Calculations on BiI2Br in #71 with r2SCAN+D4 yield a ρ_calc of 5.50 g/cm3 and a formation energy with respect to competing phases of 45 meV/atom.
Calculations on PtMoCa in #216 (wavelength: 633, thickness: 10) with PBE, from the optical spectrum yield a free-carrier plasma frequency ωp of 3.06 eV.
With r2SCAN+rVV10, we obtain for bismuth sulfoiodide in #62 a calculated direct gap Eg^dir of 2.02 eV. Experiment gives it a smallest direct gap of 1.63 eV (room-temperature photoluminescence peak).
Calculations on Zr2Sc3S4 in #164 with a learned potential, which relaxed it where DFT didn't yield a MLIP equilibrium volume V0 of 18.11 Å³ per atom, a formation energy (MLIP relaxation, no DFT) of -1.782 eV atom⁻¹ and an energy relative to competing phases after MLIP-only relaxation of 31 meV/atom.
With r2SCAN meta-GGA, we obtain for Ir7Sc4Si6 in #229 a magnetic moment per atom of 0.00 μ_B/atom.
Calculations on defect chalcopyrite Al2HgTe4 with r2SCAN meta-GGA yield an electronic part of the relative permittivity (εel) of 8.29.
Calculations on Co2CeB2C in #139 with r2SCAN meta-GGA yield a volume of 10.8 Å³ per atom.
With r2SCAN meta-GGA, we obtain for TaAs in P-6m2 a volume of 17.4 Å³ per atom.
Calculations on RbP4N7 in #62 with r2SCAN meta-GGA yield a magnetic moment per atom of 0.00 μ_B/atom.
With AMSET without the carriers' screening of phonons (r2SCAN's bands fitted to HSE06's, with spin-orbit coupling), we obtain for CoLiSeS in #156 (temperature: 300, bands: hse06, carriers: holes, doping: 19) a polar optical phonon (POP) fraction of intrinsic hole scattering at 300 K of 68 %, a polar optical phonon scattering rate of holes in the pure crystal at 300 K of 15.2 per ps and a thermoelectric power from AMSET for 10¹⁹ holes/cm³ at 300 K of 361 μV/K.
Calculations on NbNaTeS in #160 with r2SCAN meta-GGA yield a pressure coefficient dν/dP of the highest optical mode at Γ of 5.49 cm⁻¹ per GPa, a −∂ln ω/∂ln V of the highest-frequency phonon at Γ of 0.93, a pressure slope dν/dP of the highest-wavenumber Raman band of 5.49 cm⁻¹ per GPa, a lowest mode Grüneisen parameter among Γ-point phonons above 50 cm⁻¹ of 0.74, a bulk modulus K under hydrostatic loading of 61 GPa and a highest Γ-point phonon frequency without LO–TO splitting of 359 cm⁻¹.
With HSE06 hybrid DFT, we obtain for TlCuHgSe2 in Pnma a calculated direct gap Eg^dir of 0.93 eV.
With r2SCAN meta-GGA, we obtain for GaCsSCl2 in #71 a ρ_calc of 3.00 g/cm3 and a crystal binding energy relative to isolated atoms of 3.39 eV atom⁻¹.
With r2SCAN meta-GGA, we obtain for Al3Co8B6 in #65 a largest atomic magnetic moment of 0.81 Bohr magnetons, a magnetization of 0.00 T, a modulus of the electron spin polarization P(EF) of 0.0 % and an energy gain of the FM state over the most stable alternative spin configuration of -15 meV per magnetic atom.
With GGA-PBEsol, we obtain for Zn3Ni2Ca in #191 an intrinsic resistivity at 300 K of 10.8 μΩ cm.
Calculations on silver hexacyanoiridate in #12 with TASK yield a calculated offset of the lowest direct gap above the band gap from the TASK meta-GGA of 0.05 eV.
With r2SCAN+rVV10, we obtain for Nd2TcN3 in Immm a ρ_calc of 8.12 g/cm3, a formation energy with respect to competing phases of 19 meV/atom and a total density of states (TDOS) at EF of 0.21 per eV per atom.
With r2SCAN+rVV10, we obtain for Hg4BClF3 in Pm an optical transmission window width above the lowest-energy plasmon of 1.28 eV, a width of the photon-energy interval showing hyperbolic behaviour of 4.12 eV, a CIE 1976 a,b chroma of 1, a CIE L* of 73, an a* (CIE 1976 L*a*b*) of -1 and a CIELAB b* of 0.00.
Calculations on sodium tin bromide in #161 with r2SCAN+rVV10 yield a maximum electromechanical coupling coefficient k_t² of 42.9 %, a highest longitudinal piezoelectric stress constant of 1.58 C m⁻², a maximum effective transverse piezoelectric coefficient e31,f of 1.21 C m⁻², a (e31,f²/ε)_max of 4.5 GPa, a hydrostatic charge constant (dh) of 91.0 pC/N and a minimum principal piezoelectric strain coefficient for a field along the polar axis of 17.4 pC/N.
With HSE06 hybrid DFT, we obtain for KSbF4 in P4/nmm a calculated band gap of 1.25 eV.
Calculations on Ir4Mn2P in #139 with r2SCAN meta-GGA yield a largest atomic magnetic moment of 3.44 Bohr magnetons, a magnetization of 0.00 T, a modulus of the electron spin polarization P(EF) of 0.0 % and an energy gain of the FM state over the most stable alternative spin configuration of -211 meV per magnetic atom.
Calculations on Zn2CuTi in #123 with r2SCAN+rVV10 yield a ρ_calc of 7.15 g/cm3, a crystal binding energy relative to isolated atoms of 3.24 eV atom⁻¹ and a total density of states (TDOS) at EF of 0.381 per eV per atom.
With HSE06, on the structure from r2SCAN, we obtain for rhombohedral perovskite potassium niobate an electronic contribution to the relative permittivity at the HSE06 level of 4.52. When KNbO3 (Amm2) is measured, the electronic permittivity is 4.69.
With HSE06 hybrid DFT, we obtain for MgIn2S4 in Imma a calculated direct gap Eg^dir of 2.00 eV, a ρ_calc of 4.09 g/cm3 and a formation energy with respect to competing phases of -22 meV/atom. In the lab, MgIn2S4 (spinel, Fd-3m) shows a density of 4.132 g/cm³ (X-ray density).
Calculations on Zn2(NH2)F3 in Pc with r2SCAN+rVV10 yield a lowest zone-centre optical mode frequency of 38 cm⁻¹, an ω_max(Γ) with LO–TO splitting of 3493 cm⁻¹ and a mean polar phonon frequency of 137 cm⁻¹.
Calculations on BaAgSn3 in I4mm with linear response in PBEsol yield an electron-phonon coupling constant λ of 0.32.
With r2SCAN+rVV10, we obtain for Ge3Te2Cl2 in R-3m a calculated band gap of 0.95 eV.
With a learned potential, quasi-harmonic to first order, on a structure that the potential relaxed and DFT didn't, we obtain for Sn3Zr5 in #193 a thermal expansion coefficient along the c axis at 300 K from a machine-learned potential of 11.7 ppm/K.
With r2SCAN meta-GGA, we obtain for rhodium ditelluride in #62 a ρ_calc of 8.16 g/cm3, a formation energy with respect to competing phases of 25 meV/atom, a crystal binding energy relative to isolated atoms of 3.77 eV atom⁻¹ and a total density of states (TDOS) at EF of 0.41 per eV per atom. Measurements on RhTe2 (pyrite, Pa-3) find a density of 8.89 g/cm³ (polycrystal, X-ray density from lattice parameter).
With r2SCAN+D3, we obtain for antimony(III) chloride in #62 a heat of formation of -1.09 eV atom⁻¹. As measured, it has a formation enthalpy of -382.2 kJ/mol (orthorhombic, 298 K).
Calculations on Bi2MgBa in #139 with r2SCAN+rVV10 yield a heat of formation of -0.82 eV atom⁻¹.
With r2SCAN+rVV10, we obtain for ScCoTe in #216 a calculated band gap of 1.05 eV.